First-principles data

formula	space group	system	functional	remark	result	lab value
tetragonal Ni8Zn	I4/mmm	[110] axis strained by +2%, remaining dimensions unchanged	GGA-PBEsol	-	mean nearest-neighbor separation 2.448 angstrom; distance from nickel to the closest atom in its first coordination shell 2.429 angstrom; maximum first-shell bond length around nickel 2.528 angstrom	-
Hf3ScAs2	P-4m2	-	GGA-PBEsol	-	calculated bandgap energy 0.00 eV	-
tetragonal Na2MgGeS4	I-42m	-	PET-MAD-S 1.6 (machine-learned potential)	-	formation enthalpy -1.16 eV/atom	-
hexagonal Nb2RuAl3	P63/mmc	-	HISS	-	atomic volume 15.2 Å3/atom	-
tetragonal Nb4Ru5Al	P4/mmm	-	TM	-	DOS near E_F (about ±0.2 eV) 0.892 states/eV per atom	-
Ni9ZnAs2	P4/mmm	-	SevenNet-0 (machine-learned potential)	-	atomic volume 11.4 Å3/atom	-
orthorhombic Ni6In2SnSb	Pmm2	-	r2SCAN meta-GGA	-	DOS near E_F (about ±0.2 eV) 0.586 states/eV per atom	-
trigonal TaTi2SiC4	P3m1	-	HISS	-	atomic volume 12.5 Å3/atom	-
LaBr3	R-3	on the lattice of YBr3	HSE12	-	calculated direct band gap 5.379 eV	unstrained LaBr3 (P63/m): optical gap 5.4 eV (10 K, synchrotron luminescence excitation spectra)
rhombohedral KYbO2	R-3m	with the lattice vectors of RbYbO2	SCAN+rVV10	doubtful	directionally averaged hole effective mass (harmonic mean) 0.973 mₑ	-
rhombohedral USrO4	R-3m	-	revTPSS	-	directionally averaged hole effective mass (harmonic mean) 1.434 mₑ	-
Rb2InBiI6	R3	-	r2SCAN meta-GGA	-	atomic volume 48.8 Å3/atom	-
orthorhombic Sr2NiTeO6	Immm	120° spiral magnetic order	GGA-PBEsol	-	net magnetization 0.00 μB per atom	-
monoclinic Cu5Pb	C2/m	-	GGA-PBEsol	-	DOS near E_F (about ±0.2 eV) 0.300 states/eV per atom	-
monoclinic Mo3PtS7Te	Pm	-1.2% uniaxial strain parallel to [100]	r²SCAN+D3(BJ)	-	strain energy 1.416 meV/atom; tension-positive uniaxial stress -1.868 GPa	-
tetragonal mercury telluride	P42/mnm	-	TM	-	atomic volume 36.8 Å3/atom	HgTe (F-43m): volume 34.01 Å³/atom (diffraction)
trigonal lithium hexafluorostannate	P321	+1% biaxial strain parallel to (10-10)	r²SCAN+D3(BJ)-ATM	-	CBM effective mass 0.77 mₑ	-
rhombohedral CdMgSeTe	R3m	-	PET-OMat-S+D3(BJ) (machine-learned potential)	-	B_0 43 GPa	-
SnSiO4	Cmmm	-	GGA-PBEsol	without LO-TO splitting	highest-frequency Γ mode without LO–TO splitting 826 cm-1	-
cubic SrCu3Ge4O12	Im-3	with the lattice vectors of SrCu3Sn4O12	GGA-PBEsol	doubtful: two programs disagree under PBEsol	Voigt–Reuss–Hill shear modulus 48.86 GPa; Hill-averaged Young's modulus 125.3 GPa; C11 162.6 GPa; C12 62.80 GPa; C44 48.18 GPa; Poisson's ratio from the Hill-averaged bulk and shear moduli 0.283	-
V2MoS4Se2	P3m1	-	WC	doubtful: it includes the strain energy of another functional's geometry	formation enthalpy -0.86 eV/atom	-
monoclinic calcium metavanadate	C2/m	+2.4% biaxial strain parallel to (001)	r2SCAN meta-GGA	-	strain energy 4.153 meV/atom; mean in-plane stress (negative in compression) 2.072 GPa	-
trigonal Ti2Ni4ZnAl	P-3m1	-1.2% uniaxial strain parallel to [1-100]	GGA-PBEsol	-	atomic volume 12.8 Å3/atom	-
rhombohedral Cd3Zn2Te5	R3m	-	r2SCAN meta-GGA	-	directionally averaged hole effective mass (harmonic mean) 0.241 mₑ	-